{"formula": "CdRh2O4", "sg": "Pnma, No. 62", "xc": "r2SCAN", "bulk modulus B0 [GPa]": 212}
{"formula": "Tl4PbTe3", "sg": "I4/mcm, No. 140", "experiment": "band gap 0.19 eV (tetragonal, single crystal, ellipsometry / UV-vis diffuse reflectance)", "xc": "HSE06", "calculated min. direct gap [eV]": 0.37, "calculated band gap with SOC [eV]": 0.08}
{"formula": "Y8Si11", "sg": "Imm2", "case": "interstitial C", "xc": "PBEsol", "binding energy Eb of one inserted C atom [eV]": -1.35, "volume occupied by a single inserted C atom [Å3]": 4.2, "ΔM_tot of the cell on adding one C atom [Bohr magnetons]": 0.00}
{"formula": "MgAuZn2", "sg": "Cmcm, No. 63", "case": "neutral vacancy on the Mg sublattice (V_Mg)", "xc": "r2SCAN", "change in total cell magnetization due to one vacancy [Bohr magnetons]": 0.00}
{"formula": "BaGa(BO3)F2", "sg": "P6_3/m, No. 176", "xc": "r2SCAN+rVV10", "shear modulus [GPa]": 46, "E-modulus [GPa]": 117}
{"formula": "Ag2HgGeSe4", "sg": "I-4, No. 82", "xc": "a fit to the RPA's screening (on r2SCAN's bands)", "inverse screening length [Å⁻¹]": 1.18}
{"formula": "KNa2Sb", "sg": "Fm-3m, No. 225", "experiment": "band gap 1.0 eV (cubic, p-type photocathode)", "xc": "HSE06", "calculated band gap [eV]": 1.4}
{"formula": "theta-Al2O3", "experiment": "density 3600 kg/m³, or 3.6 g/cm³ (θ, approximate value); Al2O3 (phase not stated): cohesive energy 3077 kJ/mol (298 K, atomisation enthalpy at 25 C, from thermochemical cycle)", "xc": "r2SCAN", "crystallographic density Dx [g/cm3]": 3.62, "decomposition energy ΔEd (compound minus competing phases) [meV/atom]": 21, "crystal binding energy relative to isolated atoms [eV atom⁻¹]": 6.43}